ordered InGaS2.5Se0.5 (space group C2, #5), -3% uniaxial strain along [100]
functional: GGA-PBEsol
remark: without LO-TO splitting
highest optical phonon frequency at Γ: 353 cm^-1

gamma-germanium(IV) nitride (space group Fd-3m, #227), +2% uniaxial strain along [001]
functional: DFT-LDA
remark: without LO-TO splitting
highest optical phonon frequency at Γ: 850 cm^-1
experiment: unstrained Ge3N4 (Fd-3m): highest zone-centre phonon 856 cm⁻¹ (powder, Raman spectroscopy)

TiAl3-type InPd3 (space group I4/mmm, #139), at 7.5 GPa
functional: optB88-vdW
remark: without LO-TO splitting
highest optical phonon frequency at Γ: 214 cm^-1

HgCa2O3 (space group R-3m, #166)
functional: PET-OMat-S+D3(BJ) (machine-learned potential)
remark: without LO-TO splitting
highest optical phonon frequency at Γ: 672 cm^-1

cuprous selenide (space group Pn-3m, #224)
functional: DFT-LDA
remark: without LO-TO splitting
highest optical phonon frequency at Γ: 359 cm^-1

lead metaantimonate (space group C2/m, #12)
functional: vdW-DF2
remark: without LO-TO splitting
highest optical phonon frequency at Γ: 676 cm^-1

Zn4BeSeTe4 (space group Imm2, #44)
functional: GGA-PBEsol
remark: without LO-TO splitting
highest optical phonon frequency at Γ: 449 cm^-1

tantalum tetratelluride (space group P4/mcc, #124)
functional: optB88-vdW
remark: without LO-TO splitting
highest optical phonon frequency at Γ: 171 cm^-1

B2 AlIr, -2.25% uniaxial strain along [001]
functional: DFT-LDA
remark: without LO-TO splitting
highest optical phonon frequency at Γ: 302 cm^-1

CuCdOS (space group P4/nmm, #129)
functional: GGA-PBEsol
remark: without LO-TO splitting
highest optical phonon frequency at Γ: 577 cm^-1

RbTaF6 (space group Fm-3m), +3% uniaxial strain along [111]
functional: r2SCAN meta-GGA
remark: without LO-TO splitting
highest optical phonon frequency at Γ: 692 cm^-1

NiPdO2 (space group R-3m, #166)
functional: MACE-MPA-0 (machine-learned potential)
remark: without LO-TO splitting
highest optical phonon frequency at Γ: 519 cm^-1